Calculated properties

According to PBEsol, CdZnTe$_2$ (space group Pmn2$_1$, No. 31) (-1% biaxial strain in the (001) plane) has a theoretical bandgap energy of 0.74 eV. According to PBE, W$_2$S$_3$Te (space group Pmc2$_1$, No. 26) (-1.2% uniaxial strain along [100]) has a directional harmonic mean hole mass ⟨1/m$_h$*⟩⁻¹ of 0.838 m₀. At the r²SCAN level, NaLiO (space group I4/mmm) (remark: doubtful: it includes the strain energy of another functional's geometry) shows a relative energy E$_{rel}$ (reference: F-43m structure) of -2.63 meV atom⁻¹. At the MACE-MPA-0 (machine-learned potential) level, RuCuAl$_2$ (space group Cmme, No. 67) (+2.4% uniaxial strain along [100]) shows an E$_{strained}$ − E$_{unstrained}$ of 6.710 meV atom⁻¹ and a longitudinal stress in uniaxial tension (+) or compression (−) of 6.369 GPa. At the PBEsol level, Sr$_2$ZrTiO$_6$ (space group Amm2, No. 38) shows a volume per atom of 13.2 A^3/atom. At the Stillinger-Weber (force field) level, wurtzite HgTe (+0.75% biaxial strain in the (11-20) plane) shows a lowest zone-center optical phonon frequency (negative if imaginary) of 37.72 cm⁻¹. According to PET-OMat-S (machine-learned potential), Ti2Mo5CrN8 (space group P3m1) has an arithmetic mean of the Voigt and Reuss shear moduli of 185.3 GPa, an aggregate Young's modulus Y (VRH) of 463.4 GPa, an elastic constant C$_{11}$ of 518.2 GPa, an elastic constant C$_{12}$ of 176.2 GPa, an elastic constant C$_{13}$ of 185.6 GPa and an elastic constant C$_{33}$ of 679.4 GPa. According to LDA, Cr$_2$Nb$_2$C$_3$Si (space group P3m1, No. 156) (+1% biaxial strain in the (0001) plane) has a unit-cell parameter a of 3.036 angstrom, a length of lattice vector c of 21.51 angstrom, a density of 6.844 g cm⁻³, an average nearest-neighbor distance of 2.135 angstrom, a shortest Si nearest-neighbour distance of 2.494 angstrom and a maximum distance from Si to its first-shell neighbors of 3.155 angstrom. At the PBEsol level, GaAlN2 (space group P3m1) (P3m1 order with 50% unlike pairs) shows a volume per atom of 10.9 A^3/atom. At the r²SCAN level, a two-dimensional crystal of CrMoO$_6$ (+0.5% biaxial strain in its plane) shows a directional harmonic mean hole mass ⟨1/m$_h$*⟩⁻¹ of 1.242 m₀. At the r2SCAN+D3(BJ) level, Li6In5Sn (space group P3m1) shows an electronic density of states near the Fermi level (within about 0.4 eV) of 0.297 states/eV per atom. In experiments on TiCd (P4/nmm), the volume is 18.88 Å³/atom (diffraction). At the r²SCAN level, TiCd (space group R-3m) shows a volume per atom of 18.8 A^3/atom.